Ba₃Ni₂O₁₂Sb₂Sr in P4̄m2, on the lattice of Ba3SrNi2Bi2O12; hybrid DFT (HSE06); largest atomic spin magnetic moment 1.464 Bohr magnetons
CrO in P42/mmc, -1.6% biaxial strain in the (001) plane; PBEsol+SOC; largest atomic spin magnetic moment 2.966 Bohr magnetons; max. abs. orbital moment on a single atom 0.014 Bohr magnetons
MnBi2Ta2O9 in Cmc21; DFT (r2SCAN); largest atomic spin magnetic moment 4.560 Bohr magnetons
CoRh₅ in P4/mmm; DFT (r2SCAN) (remark: doubtful: a reported test of magnetic order or of stability may not show what is said of it); largest atomic spin magnetic moment 2.109 Bohr magnetons
Cl₃FeRb in Pm3̄m, -1.5% uniaxial strain along [001]; DFT (r2SCAN); largest atomic spin magnetic moment 3.517 Bohr magnetons; vs experiment: unstrained Cl3FeRb (P63/mmc): ordered moment 2 μB (for Fe, 1.6 K, neutron powder diffraction)
CmO₂ in Fm3̄m, -1.5% biaxial strain in the (111) plane; DFT (PBEsol); largest atomic spin magnetic moment 6.029 Bohr magnetons; elastic strain energy 4.160 meV atom⁻¹; mean biaxial stress (tension positive) -3.543 GPa
Cl₆CrCs₂In in Fm3̄m; r2SCAN50 (remark: not the ground state); largest atomic spin magnetic moment 3.045 Bohr magnetons
Sr2RuZnO6 in I4/m; hybrid DFT (HSE06); largest atomic spin magnetic moment 1.165 Bohr magnetons
InMg₂MoO₆ in R3, +1% biaxial strain in the (0001) plane; hybrid DFT (HSE06); largest atomic spin magnetic moment 0.874 Bohr magnetons; elastic strain energy 2.126 meV atom⁻¹; mean biaxial stress (tension positive) 3.374 GPa
NaNdSe2 in R-3m; MS1; largest atomic spin magnetic moment 2.654 Bohr magnetons
V5WFe4 in P4/mmm; TM; largest atomic spin magnetic moment 1.086 Bohr magnetons
Ba₃FeO₉Ta₂ in P3̄m1, +1.5% biaxial strain in the (0001) plane; DFT (r2SCAN) (remark: doubtful: the cells may be in different spin or electronic states, so their differences needn't come from the stated change); largest atomic spin magnetic moment 3.630 Bohr magnetons; elastic strain energy -2.224 meV atom⁻¹; mean biaxial stress (tension positive) 2.967 GPa